DFT-PBEsol run on tetragonal AlAgTe2 in P-4m2, on the lattice of AgGaTe2 finished: theoretical energy gap = 0.55 eV; vs experiment: unstrained AlAgTe2 (I-42d): band gap = 2.27 eV (300 K, room-temperature measurement quoted from Tell et al.)
rev-vdW-DF2 run on Cd3Sb2 in P-3m1, on the lattice of In3Sb2 finished: theoretical energy gap = 0.00 eV